Calculated properties

## interstitial O in amorphous In-Ga-Zn oxide (In:Ga:Zn = 2:1:2), at a site where it rests at charge 0 as a peroxide ion, with O bonded to Zn at 2.10 Å, In at 2.20 Å, In at 2.21 Å, and O bonded to In at 2.28 Å, In at 2.41 Å, In at 2.51 Å
DD-PBE0 results
remark: a learned potential made the glass; not checked against measurements, and a related check on crystals missed; a single hole may be bound too weakly; one site in one model
correlation energy U including structural relaxation: -1.29 eV

## tantalum tetratelluride (P4/mcc)
r2SCAN results
remark: without dispersion, so weakly bound layers or chains may lie too far apart
lattice parameter a: 6.618 Å
unit-cell parameter c: 6.925 Å
observed: a = 6.51, c = 6.81 Å (powder X-ray diffraction)

## Al(N(CH3)2)2 + ScBr3 → Al(N(CH3)2)2Br + ScBr2 (all species adsorbed, Al3Sc(111), Al/Sc termination)
RPBE//rev-vdW-DF2 results
remark: this method puts whole depositions too far uphill
ΔEr (each adsorbed species calculated separately): 0.95 eV

## non-crystalline InGaZnO4, O atom (bonded to 3 In and 1 Zn; 2.79 Å from the defect) at interstitial H (charge -1; as H on metal; nearest metals In at 2.1 Å, In at 2.1 Å, Zn at 2.7 Å, Ga at 2.7 Å and In at 2.7 Å)
LAK on r2SCAN geometries results
remark: such values missed their lab check; a learned potential made the glass; usually not the lowest form at this charge
¹⁷O NMR quadrupolar coupling parameter C_Q: 1.87 MHz

## Lu2Ni2Al (Immm), lattice parameters a < b < c
r2SCAN results
lattice parameter a: 4.108 Å
b-axis length: 5.274 Å
unit-cell parameter c: 8.068 Å

## the aqueous equilibrium [Co(C3H3O4)(H2O)5]⁺ ⇌ [Co(C3H2O4)(H2O)4] + H2O + H⁺, ligand, in any protonation state: malonate
ωB97M-V/SMD//B3LYP-D4 with no outer waters and a literature proton hydration energy results
remark: this method missed its lab check; the method's mean absolute error on like measurements is 4.1 log units
−log Ka at 25 °C: 0.9
standard reaction Gibbs energy at 25 °C: 4.9 kJ mol⁻¹

## rutile (titanium dioxide), zinc replacing titanium (Zn(Ti)), charge -2, atom: Ti with 6 O at 1.88 to 2.00 Å, 2.9 Å from the defect
r2SCAN results
net Bader charge on Ti in the ground state: 2.34 e
change in Ti Bader charge relative to the perfect crystal: -0.01 e

## Ru(0001)/Ti(0001) coincidence interface with a solute Cu atom, most stable site, solute coverage 1 per 1.01 nm², surface-cell ratio 16:13, rotation angle 13.9°, Ti strain 2.2% and 2.2%
r2SCAN results
remark: an idealized interface, with no sites tried inside the Ti
shortest Cu–Ti interatomic distance involving the solute: 2.39 Å
shortest Cu–Ru interatomic distance involving the solute: 2.52 Å
μ_Hirshfeld(Cu solute): 0.00 μ_B
Voronoi volume VV of solute Cu: 13.5 Å^3

## manganese grain-boundary diffusion along the CSL Σ5 (210)[001] symmetric tilt boundary in face-centred cubic copper
r2SCAN results
remark: this method missed its lab check
activation energy Q for diffusion parallel to [001], incl. any defect formation: 1.12 eV
activation energy Q for diffusion parallel to [1-20], incl. any defect formation: 1.12 eV
activation energy in the easiest direction minus the bulk value: -0.76 eV
effective boundary activation energy with segregation, Qgb + E_seg, minus the bulk activation energy (lowest-Q direction): -1.07 eV

## the reaction acac* + NH3* → Hacac* + NH2* on Ru(0001), Hacac: acetylacetone (enol), acac: acetylacetonate
r2SCAN+rVV10//rev-vdW-DF2 results
remark: the same calculation in rev-vdW-DF2 missed its lab check; a lower minimum lies just before the saddle
barrier height from the separately adsorbed reactants: 1.08 eV

## 4H-silicon carbide (P6_3mc), iron replacing silicon (Fe(Si)), 4H polytype, charge +1, spin 3/2, on the hexagonal site of Si, about C3v symmetry, nucleus: Fe with 4 C at 1.94 to 1.95 Å, part of the defect and with the most spin
DD-PBE0 on HSE06 geometries results
remark: the ground state is unsure
site spin magnetisation (Voronoi-cell integration): 3.011 electrons

## the reaction CH3C(CH2)NC(CH3)NCCH3* → CH3CNC(CH3)NC(CH2)CH2* + H* on Ni-terminated δ-Ni2Si(100) (axes b < a < c)
harmonic transition-state theory on r2SCAN+rVV10//rev-vdW-DF2 results
remark: the same calculation in rev-vdW-DF2 missed its lab check on barriers
base-10 logarithm of the forward reaction rate constant in s⁻¹ at 200 °C: 4.6
base-10 logarithm of the forward reaction rate constant in s⁻¹ at 300 °C: 6.1
base-10 logarithm of the forward reaction rate constant in s⁻¹ at 400 °C: 7.1
base-10 logarithm of the per-site reverse rate constant in s⁻¹ at 300 °C and unit coverages: 7.8